Calculated properties

Task: estimate the PBE result for scheelite lanthanum niobate(001) (t_film = 11.7 Å).
Answer: electron affinity 3.0 eV

Task: estimate the PBEsol result for a two-dimensional structure of O3S2SeSn3 (remark: doubtful).
Answer: electron affinity 4.6 eV

Task: estimate the PBE+D3 result for B3 aluminum phosphide(110) (t_film = 3.8 Å).
Answer: electron affinity 3.6 eV

Q: What does PBEsol give for β-gallium(III) oxide(100) (C2/m) (t_film = 6.0 Å)?
A: The electron affinity is 4.9 eV.
Experiment gives it an electron affinity of 4 eV (single crystal, (100) face, photoemission spectroscopy).

Task: estimate the PBE+D3(BJ) result for a two-dimensional structure of 1T-SSeSn (4L) (remark: doubtful).
Answer: electron affinity 5.0 eV

Task: estimate the WC result for GeO4Si(100) (Cmmm) (t_film = 15.3 Å).
Answer: electron affinity 5.6 eV

Task: estimate the PBE result for a two-dimensional structure of GaInS2.
Answer: electron affinity 4.5 eV

Task: estimate the WC result for a two-dimensional structure of PtS4Sn (P2/m) (2L).
Answer: electron affinity 4.8 eV

Task: estimate the rVV10 result for a sheet of Sn2PtS3Se3 (Cm) (2 layers) (remark: doubtful).
Answer: electron affinity 5.0 eV

Task: estimate the HSE06@PBE result for SSeZn2(11-20) (P3m1) (t_film = 7.9 Å).
Answer: electron affinity 3.4 eV

Q: What does PBEsol+D3(BJ) give for the (0001) surface of beta-Si3N4 (P63/m) (7.3 Å film)?
A: The electron affinity is 3.9 eV.
In the lab, Si3N4 (amorphous) shows an electron affinity of 2.1 eV.

Q: What does LDA give for Al2As5GaIn2(010) (Cm) (t_film = 8.3 Å)?
A: The electron affinity is 4.3 eV.

Q: What does PBEsol give for silver bismuth sulfide(11-20) (R-3m) (t_film = 8.3 Å)?
A: The electron affinity is 3.5 eV.

Task: estimate the PBEsol result for the (110) surface of rutile TiO2 (P42/mnm) (9.7 Å film).
Answer: electron affinity 6.0 eV
When TiO2 (rutile, P42/mnm) is measured, the electron affinity is 3.9 eV (approximate).

Task: estimate the PBE result for C2PbSi(11-20) (R3m) (t_film = 6.8 Å).
Answer: electron affinity 3.6 eV

Task: estimate the r²SCAN result for Pb2SSe(100) (P4/nmm) (t_film = 8.6 Å).
Answer: electron affinity 3.4 eV

Task: estimate the HSE06 result for a S substitutional on Te (next to 2 Hf and 1 Te) in a sheet of hafnium pentatelluride (5% S-doped) (remark: doubtful: the k-points may have missed a band edge, or a crossing of bands).
Answer: electron affinity 4.4 eV

Task: estimate the PBE result for silica(010) (Cc) (t_film = 4.4 Å).
Answer: electron affinity 2.9 eV
As measured, SiO2 (amorphous) has an electron affinity of 0.9 eV (300 K, approximate).

Q: What does PBEsol give for orthorhombic perovskite lanthanum scandate(001) (t_film = 8.5 Å)?
A: The electron affinity is 2.2 eV.

Task: estimate the PBE result for Al2As5B3(100) (C2) (t_film = 12.4 Å).
Answer: electron affinity 3.7 eV

Task: estimate the MS2 result for chalcopyrite copper indium diselenide(110) (I-42d) (t_film = 8.2 Å).
Answer: electron affinity 4.3 eV
As measured, CuInSe2 (I-42d) has an electron affinity of 4.58 eV.

Q: What does PBE give for polar orthorhombic zirconium dioxide(100) (t_film = 7.9 Å)?
A: The electron affinity is 3.7 eV.
When ZrO2 (phase not stated) is measured, the electron affinity is 2.5 eV.

Q: What does HSE06 give for zircon-type yttrium orthovanadate(110) (t_film = 10.1 Å)?
A: The electron affinity is 4.3 eV.

Task: estimate the PBEsol result for rutile germania(100) (t_film = 6.6 Å).
Answer: electron affinity 6.2 eV

Task: estimate the PBEsol result for C2MgY2(11-20) (P-6m2) (t_film = 7.5 Å).
Answer: electron affinity 2.8 eV

Q: What does HSE06@PBE give for tin monosulfide(010) (Pnma) (t_film = 6.0 Å)?
A: The electron affinity is 4.1 eV.
As measured, SnS (Pnma) has an electron affinity of 3.65 eV (single crystal, 300 K, XPS and IPES).

Task: estimate the LDA result for chalcopyrite magnesium silicon arsenide(110) (t_film = 10.5 Å).
Answer: electron affinity 4.5 eV

Q: What does PBE give for MgO2Zn(11-20) (P3m1) (t_film = 9.9 Å)?
A: The electron affinity is 3.7 eV.

Task: estimate the rev-vdW-DF2 result for a two-dimensional structure of Cl6GeMn (R3) (2L).
Answer: electron affinity 5.6 eV

Q: What does HSEsol give for a two-dimensional structure of PtS2Se2Zr (remark: doubtful)?
A: The electron affinity is 4.7 eV.

Task: estimate the PBE result for the (11-20) surface of Sn4GeSeTe4 (R3m) (6.6 Å film).
Answer: electron affinity 4.2 eV

Task: estimate the PBE result for copper germanium selenide(010) (Cc) (t_film = 11.9 Å).
Answer: electron affinity 4.7 eV